Calculated properties

At the DFT-r2SCAN level, Zn2GeTe4 in I-42m (-0.75% uniaxial strain along [100]) (remark: without LO-TO splitting) shows a highest zone-center phonon frequency of 224 cm-1.

At the GFN1-xTB (tight binding) level, Mo2 Nb2 S1 Se7 in P3m1 (remark: doubtful: it relaxed to a cell whose proportions differ from the given one's by over 8%; without LO-TO splitting) shows a highest zone-center phonon frequency of 348 cm-1.

At the DFT-HSE06 level, F6 In2 Mo1 Na1 in Fm-3m (remark: without LO-TO splitting) shows a highest zone-center phonon frequency of 525 cm-1.

Experiment gives unstrained CuInSe2 (I-42d) a highest zone-centre phonon of 212 cm⁻¹ (unpolarised far-infrared reflectivity). At the DFT-PBEsol level, alpha-copper indium diselenide (-1.6% strain applied along the [110] axis) (remark: without LO-TO splitting) shows a highest zone-center phonon frequency of 214 cm-1.

Experiment gives unstrained InP (zinc blende (B3), F-43m) a highest zone-centre phonon of 306.9 cm⁻¹ (confocal micro-Raman). At the DFT-r2SCAN level, rock-salt indium phosphide in Fm-3m (+0.5% isotropic strain within the (110) plane) (remark: without LO-TO splitting) shows a highest zone-center phonon frequency of 159 cm-1.

According to PET-OMAD-S (machine-learned potential), Al1 N6 Sc5 in P2/m (remark: without LO-TO splitting) has a highest zone-center phonon frequency of 693 cm-1.

According to DFT-PBEsol, C3 Si1 V2 Zr2 in Imm2 (remark: without LO-TO splitting) has a highest zone-center phonon frequency of 646 cm-1.

At the DFT-PBEsol level, BaHfV2O8 in P-3m1 (remark: without LO-TO splitting) shows a highest zone-center phonon frequency of 983 cm-1.

According to DFT-r2SCAN, La1 Ni1 Pd1 Zn1 in R3m (remark: without LO-TO splitting) has a highest zone-center phonon frequency of 220 cm-1.

According to DFT-r2SCAN, gallium vanadate in F-43m (remark: without LO-TO splitting) has a highest zone-center phonon frequency of 1043 cm-1.

At the DFT-PBEsol level, Ba2 Bi1 N1 Sr1 in P4/mmm (remark: without LO-TO splitting) shows a highest zone-center phonon frequency of 135 cm-1.

At the DFT (LDA) level, Ba3 La1 in P-6m2 (remark: without LO-TO splitting) shows a highest zone-center phonon frequency of 97 cm-1.

According to SevenNet-0 (machine-learned potential), CuAlSn2O6 in R3 (at 16 GPa) (remark: without LO-TO splitting) has a highest zone-center phonon frequency of 731 cm-1.

According to vdW-DF3-opt2, Ag2 Rb2 Se1 Te1 in P-6m2 (-3% isotropic strain within the (10-10) plane) (remark: without LO-TO splitting) has a highest zone-center phonon frequency of 171 cm-1.

At the DFT-PBEsol level, Hf1 Ni1 Pd2 in I4/mmm (remark: doubtful: differences from other cells or methods may come from unequal k-meshes, smearings or other settings; without LO-TO splitting) shows a highest zone-center phonon frequency of 209 cm-1.

According to DFT-PBEsol, Al5 As1 P4 in I-4 (at 1 GPa) (remark: without LO-TO splitting) has a highest zone-center phonon frequency of 438 cm-1.

According to DFT-r2SCAN, Pt5 Ta1 in C2/m (-3% isotropic strain within the (001) plane) (remark: without LO-TO splitting) has a highest zone-center phonon frequency of 194 cm-1.

According to DFT-PBEsol, Ag2 As1 Ga1 O4 in P-3m1 (remark: without LO-TO splitting) has a highest zone-center phonon frequency of 651 cm-1.

At the DFT-HSE06 level, AuCu4In in F-43m (remark: without LO-TO splitting) shows a highest zone-center phonon frequency of 295 cm-1.

At the HSE12 level, Al1 H5 Rb2 in P4/mmm (remark: doubtful: the differences between the cells may be largely numerical noise or rounding; without LO-TO splitting) shows a highest zone-center phonon frequency of 1501 cm-1.

According to DFT-PBEsol, B3 P2 Sb1 in Imm2 (remark: without LO-TO splitting) has a highest zone-center phonon frequency of 791 cm-1.

According to DFT-PBEsol, Hg2 Mg2 S5 Zn1 in R3m (fixed Cd2Hg2ZnS5 cell) (remark: without LO-TO splitting) has a highest zone-center phonon frequency of 368 cm-1.

At the DFT-PBEsol level, CaRhP in I41md (remark: without LO-TO splitting) shows a highest zone-center phonon frequency of 372 cm-1.

At the rVV10 level, fluorine in C2/m (at 3 GPa) (remark: without LO-TO splitting) shows a highest zone-center phonon frequency of 890 cm-1.